Calculated properties

| Crystal | Symmetry | System | Theory | Remark | Result | experiment |
|---|---|---|---|---|---|---|
| SrCaAgMg | P-1 | - | r2SCAN | - | DOS within ~0.4 eV of E<sub>F</sub> 0.682 states/eV per atom; configurational energy (Pm ordering taken as zero) -21.34 meV atom⁻¹ | - |
| PtS<sub>8</sub>SnTi<sub>2</sub> | P3m1, #156 | - | HSE06 | - | computed E<sub>gap</sub> 0.9 eV | - |
| Mg<sub>3</sub>MnO<sub>4</sub> | Pmmm, #47 | (010)-plane biaxial strain: +0.8% | PBEsol | - | largest atomic spin magnetic moment 4.323 μ_B; magnetocrystalline anisotropy energy E<sub>MCA</sub> (positive favors an easy axis) 0.004 meV atom⁻¹; magnetocrystalline anisotropy energy density (positive for an easy axis) 0.058 MJ/m³; orbital magnetic moment of the most magnetic element -0.001 μ_B; strain-induced change in total energy 0.953 meV atom⁻¹; mean in-plane stress σ<sub>∥</sub> (positive = tensile) 2.203 GPa | - |
| MnNiZn6 | Fm-3m | - | PBEsol | not the ground state | computed E<sub>gap</sub> 0.0 eV | - |
| AlCaF<sub>6</sub> | Fm-3m, #225 | - | PET-MAD-S 1.6 (machine-learned potential) | - | frequency of the lowest Γ-point optical mode (negative values denote imaginary frequencies) -47.48 cm⁻¹ | - |
| Ge<sub>4</sub>Ir<sub>5</sub>Ni | Pm, #6 | - | PBEsol | - | cell volume per atom 15 Å3/atom | - |
| Al<sub>2</sub>CaGePd | I4mm, #107 | - | PBEsol | - | cell volume per atom 19 Å3/atom | - |
| La4PdO7 | C2/m | -1% uniaxial strain along [001] | PET-OMAD-S (machine-learned potential) | - | cell volume per atom 15 Å3/atom | unstrained La4PdO7 (C2/m): volume = 15.51 Å³/atom (diffraction) |
| As<sub>4</sub>GaIn<sub>5</sub>Sb<sub>2</sub> | P3m1, #156 | - | HISS | - | cell volume per atom 29 Å3/atom | - |
| Mg<sub>6</sub>MnO<sub>8</sub> | Fm-3m, #225 | -0.5% uniaxial deformation along [001] | PET-OMat-S (machine-learned potential) | - | cell volume per atom 10 Å3/atom | - |
| PbBeZn2S4 | P3m1 | - | r2SCAN | - | average electron effective mass 1.17 m_e | - |
| Ag<sub>5</sub>Pt<sub>3</sub> | Cmmm, #65 | - | r²SCAN-L | - | formation energy 0.0 eV atom⁻¹ | - |